Simulation summary

According to DFT (LDA), GeLi2Zn [F-43m] (remark: doubtful) has a DOS near EF (about ±0.2 eV) of 0.032 states/eV per atom.

At the DFT-PBE level, HfNb3O8 [C222] shows an average volume per atom of 13.6 Å3/atom.

According to PBE+D3(BJ), a two-dimensional crystal of AlBr3 [C2/m] (1 layer) has an average nearest-neighbor distance of 2.512 Å, a vertical height h between the lowest and highest atoms of 2.896 Å and an a-axis length of 6.351 Å.

At the PBE+D3(BJ) level, a two-dimensional crystal of In6S3Se2Te [Cm] (1 layer) (remark: doubtful) shows an ionization potential (IP) of 6.15 eV.

At the DFT (LDA) level, a neutral C interstitial in La2TiMoN4 [P-6m2] (32-atom cell) shows a DOS near EF (about ±0.4 eV) of 0.271 states/eV per atom.

At the r²SCAN+rVV10 level, a two-dimensional crystal of MoO5V [P4/n] (1 layer) (remark: doubtful: it includes the strain energy of another functional's geometry) shows an E_form of -2.21 eV atom⁻¹.

According to r²SCAN+D3(BJ)-ATM, Ge2S3Se3Sn [P31m] has a calculated bandgap of 0.64 eV.

According to PET-OMat-S (machine-learned potential), the CSi2 (10-10) surface [P-3m1] (8.3 Å film) has a surface formation energy of 1.34 J/m².

At the DFT-PBEsol level, epsilon-NTi2 [P4_2/mnm] shows an average volume per atom of 12.0 Å3/atom. In the lab, NTi2 (P42/mnm) shows a volume of 12.37 Å³/atom (diffraction).

According to SCAN, the ordered In0.5Al0.5As0.5Sb0.5 (11-20) surface [R3m] (8.8 Å film) has an E_vac − E_CBM of 4.01 eV.

According to DFT-PBEsol, the BCLi (11-20) surface [P6_3/mmc] (4.1 Å film) has an E_vac − E_CBM of 3.53 eV.

According to DFT-PBEsol, the AgAs2CuS2 (100) surface [Pmn2_1] (7.6 Å film) has a work function φ of 5.10 eV.

According to PW91, the (001) surface of FeSi-type OsSi [P213] (9.5 Å film) has a work function φ of 4.89 eV.

At the rVV10 level, Ge3Sb2Se6 [R3m] shows an a-axis length of 4.031 Å and a c-axis length of 61.96 Å.

At the HSEsol level, the 4H-Ge (0001) surface (20.0 Å film, hydrogen-capped) shows an ionization potential (IP) of 4.59 eV.

According to r²SCAN+D4, a sheet of In2TeSe (remark: doubtful) has an E_vac − E_CBM of 4.07 eV.